{"formula": "In2AlP2As", "sg": "Imm2", "case": "on the lattice of In2GaP2As", "xc": "HSE06@PBE", "calculated band gap E_g [eV]": 1.96}
{"formula": "half-Heusler TaFeSb", "case": "+3% axial strain in the [110] direction", "xc": "GW (G0W0 from PBE)", "calculated minimum direct band gap [eV]": 0.933}
{"formula": "rutile iridium oxide", "xc": "DFT-r2SCAN", "atomic volume [Å3/atom]": 10.6, "measured": "volume = 10.68 Å³/atom (diffraction)"}
{"formula": "Y3AlO6", "sg": "R3", "case": "-1.6% biaxial strain in the (0001) plane", "xc": "DFT-PBEsol", "atomic volume [Å3/atom]": 12.3}
{"formula": "Hg1 Te2 Zn1", "sg": "P3m1, no. 156", "case": "with the lattice vectors of CdZnTe2", "xc": "PBE0", "calculated band gap E_g [eV]": 1.30}
{"formula": "SrCuSb", "sg": "P63/mmc", "case": "+2% biaxial strain in the (0001) plane", "xc": "DFT-r2SCAN", "calculated band gap E_g [eV]": 0.23}
{"formula": "tausonite (strontium titanate)", "case": "+0.8% axial strain in the [111] direction", "xc": "PBE+U", "remark": "without LO-TO splitting", "highest phonon wavenumber at q = 0 (without LO–TO splitting) [cm^-1]": 531, "measured": "unstrained SrTiO3 (cubic perovskite, Pm-3m): highest zone-centre phonon = 546.1 cm⁻¹ (single crystal, 300 K, FTIR reflectivity)"}
{"formula": "sphalerite zinc telluride", "case": "+3.6% equibiaxial strain in (001)", "xc": "DFT-r2SCAN", "electron band mass [m_e]": 0.11, "measured": "unstrained ZnTe (F-43m): electron mass = 0.13 m_e"}
{"formula": "Fe2 Mn1 Pd1", "sg": "P3m1, no. 156", "case": "-1% equibiaxial strain in (0001)", "xc": "DFT-r2SCAN", "remark": "not the ground state", "D(E) averaged from about 0.2 eV below to about 0.2 eV above E_F [states/eV per atom]": 0.881, "average v_F [10⁵ m/s]": 2.851, "spin polarisation in the vicinity of the Fermi level [%]": -61.08, "largest single-site spin moment (m_max) [Bohr magnetons]": 3.339}
{"formula": "CaF2-type PtGa2", "xc": "MACE-MPA-0 (machine-learned potential)", "atomic volume [Å3/atom]": 18.1, "measured": "volume = 17.21 Å³/atom (diffraction)"}
{"formula": "spinel cadmium chromium sulfide", "sg": "Fd-3m, no. 227", "case": "with the lattice vectors of MnCr2S4", "xc": "HSEsol", "largest single-site spin moment (m_max) [Bohr magnetons]": 3.100, "measured": "unstrained CdCr2S4 (normal cubic spinel, Fd-3m): ordered moment = 3 μB (single crystal, for Cr, 2 K, SQUID magnetometry)"}
{"formula": "Mg4 Se1 Te3", "sg": "I-42m, no. 121", "xc": "DFT-r2SCAN", "electron band mass [m_e]": 0.23}
{"formula": "zirconium titanate (ZrTiO4)", "sg": "I-4m2, no. 119", "xc": "GLLB-SC", "calculated minimum direct band gap [eV]": 4.650, "measured": "ZrTiO4 (alloy, Pbcn): band gap = 3.65 eV (diffuse reflectance at room temperature)"}
{"formula": "WSeS", "case": "sheet, +0.75% uniaxial strain along a shortest lattice vector", "xc": "DFT-PBE", "electron band mass [m_e]": 0.32}
{"formula": "C1 Cr1 N1 Ti1", "sg": "P4/mmm, no. 123", "xc": "DFT-PBE", "remark": "not the ground state", "magnetic moment per atom [μ_B/atom]": 0.59}
{"formula": "Mg1 O4 Zn3", "sg": "P3m1, no. 156", "xc": "WC", "remark": "doubtful: it includes the strain energy of another functional's geometry", "ΔE_f [eV atom⁻¹]": -1.76}
{"formula": "Ge3 Se4 Sn1", "sg": "C2/m, no. 12", "xc": "PET-OMAD-S (machine-learned potential)", "lowest zone-centre optic mode frequency (negative when imaginary) [cm^-1]": -66.33}
{"formula": "Ga1 Se1 Te1 Tl1", "sg": "P3m1, no. 156", "case": "-1.2% equibiaxial strain in (0001)", "xc": "PBE+D3(BJ)", "out-of-plane strain ε_⊥ for the (0001) orientation [%]": 0.952}
{"formula": "S1 Se3 V1 W1", "sg": "P3m1, no. 156", "case": "with the lattice vectors of WMoSSe3", "xc": "DFT-r2SCAN", "calculated band gap E_g [eV]": 0.00}
{"formula": "Ca1 I1 P1 Zn1", "sg": "R3m, no. 160", "xc": "HSE06@PBE", "calculated band gap E_g [eV]": 2.54}
{"formula": "Ce1 Ir5", "sg": "P6/mmm, no. 191", "xc": "DFT-PBEsol", "ΔE_f [eV atom⁻¹]": -0.28}
{"formula": "Al6 Hg1 Zn1", "sg": "P4/mmm, no. 123", "xc": "PET-OMat-S (machine-learned potential)", "atomic volume [Å3/atom]": 17.5}
{"formula": "Pb1 Se5 Sn4", "sg": "I4/mmm, no. 139", "case": "+0.8% equibiaxial strain in (001)", "xc": "DFT-PBEsol", "atomic volume [Å3/atom]": 27.1}
{"formula": "Na6 Sn2 Zn1", "sg": "C2/m, no. 12", "xc": "DFT-PBEsol", "shortest Zn nearest-neighbour distance [angstrom]": 2.559, "maximum distance from Zn to its first-shell neighbors [angstrom]": 2.559}
{"formula": "Br2 Cd1 Cl2 Mg1", "sg": "Cm, no. 8", "xc": "PET-OMat-S+D3(BJ) (machine-learned potential)", "atomic volume [Å3/atom]": 25.9}
{"formula": "NaYPd10", "sg": "P6/mmm", "case": "-1.6% uniaxial strain along [0001]", "xc": "SevenNet-l3i5 (machine-learned potential)", "atomic volume [Å3/atom]": 18.3}
{"formula": "Ga1 O6 Sc1 Y2", "sg": "R3, no. 146", "xc": "DFT-PBEsol", "electron band mass [m_e]": 0.50}
{"formula": "C1 N3 V4", "sg": "Cmmm, no. 65", "xc": "DFT-PBE", "bulk elastic modulus [GPa]": 304}
{"formula": "Ba1 Ca1 O6 Ti2", "sg": "Amm2, no. 38", "xc": "DFT-PBE", "remark": "without LO-TO splitting", "highest phonon wavenumber at q = 0 (without LO–TO splitting) [cm^-1]": 724}
{"formula": "Ge1 Hf1 Se8 Ti2", "sg": "Pmm2, no. 25", "xc": "rVV10", "D(E) averaged from about 0.4 eV below to about 0.4 eV above E_F [states/eV per atom]": 0.373}
{"formula": "InSc2AlN4", "sg": "P-4m2", "xc": "MACE-MPA-0 (machine-learned potential)", "ΔE_f [eV atom⁻¹]": -1.12}
{"formula": "In3Al2As3P2", "sg": "R3m", "xc": "PET-OMat-S (machine-learned potential)", "lowest zone-centre optic mode frequency (negative when imaginary) [cm^-1]": 34.26}